DFT results

AlMn₂LaMg (I4̄m2) by r²SCAN (remark: doubtful: it relaxed to a cell whose proportions differ from the given one's by over 8%) → energy of formation -0.02 eV/atom
V₂WB₆ (P6/mmm) by PET-OMAD-S (machine-learned potential) → energy of formation -0.58 eV/atom
WPt5 (P-62m), at 4.5 GPa by HSE → density of states within about 0.2 eV of the Fermi level 0.787 states/eV per atom
K2CaMg2Te4 (C2/m) by GGA-PBEsol → lowest optical phonon at the zone centre (negative if imaginary) 46.68 cm⁻¹, mean electronic relative permittivity 5.315, long-wavelength refractive index (mean over directions) 2.305
AsSeBr (P2₁/m) by rVV10 → energy of formation -0.42 eV/atom
VPd2Au (P4/mmm) by PBEsol+DMFT → theoretical band gap 0.00 eV
D0a Cu₃Ti, -3% uniaxial deformation along [010] by r²SCAN → lowest optical phonon at the zone centre (negative if imaginary) 110.5 cm⁻¹
tantalum monosulfide (TaS) (I4₁md) by GGA-PBEsol → resistivity times mean free path, ρλ (in the basal plane) 8.695 10⁻¹⁶ Ω m², resistivity times mean free path, ρλ (along c) 17.87 10⁻¹⁶ Ω m²
SnGaSe₃ (P3̄1m), (0001) biaxial strain, ε = -0.75% by PBEsol+D3 → density of states within about 0.2 eV of the Fermi level 0.072 states/eV per atom
ZrS (P4/nmm) by GGA-PBEsol → density of states within about 0.4 eV of the Fermi level 0.587 states/eV per atom
PbSnCo (Ima2) by GGA-PBEsol → energy of formation 0.09 eV/atom
NiMo₃Ta₂ (R3̄m) by LDA → density of states within about 0.4 eV of the Fermi level 1.090 states/eV per atom
GaBiSeTe₂ (R3̄m) by HSE (remark: doubtful) → theoretical band gap 0.21 eV
In₂CoAgAu₂ (C2) by GGA-PBEsol (remark: not the ground state) → lowest optical phonon at the zone centre (negative if imaginary) 28.05 cm⁻¹
Bi₃Au₆Te₂Se (Cm) by mBEEF → energy of formation -0.10 eV/atom
SnPb₇Se₈ (P4/mmm) by r2SCAN0 (remark: doubtful: the k-mesh, or the interpolation on it, may be too coarse) → theoretical band gap 1.16 eV
Fr2PdPtO4 (Amm2) by r²SCAN → mean distance from Pd to its 4 nearest neighbours 1.966 Å
Ga2BP3 (Cmc21), -0.75% uniaxial strain along [010] by r²SCAN → longest distance from P to its first shell of neighbours 2.053 Å, mean transverse strain 0.130 %
Cu4Hg2SiGeS8 (Pm), +0.5% uniaxial strain along [100] by HSE (remark: without LO-TO splitting) → top optical phonon 515 cm-1
NiCuSb₂ (P3̄m1) by r²SCAN → density 8.321 g/cm³, mean distance to the nearest neighbour 2.584 Å, lattice constant a 4.062 Å, lattice constant c 5.107 Å, mean distance from the Cu site to its 8 nearest neighbours 2.687 Å; vs measured: a = 4.051, c = 5.138 Å (diffraction)
Be3Zn2S5 (R3m) by PBEsol+D3(BJ) → theoretical smallest direct gap 3.047 eV
LaNiCu2 (R-3m) by optB86b-vdW → volume 18.0 Å³/atom
MoNbSi (P6̄2m) by HSE → lowest optical phonon at the zone centre (negative if imaginary) 130.6 cm⁻¹
Zn₂Co₂Ge (P3̄m1) by HISS → lowest optical phonon at the zone centre (negative if imaginary) -90.20 cm⁻¹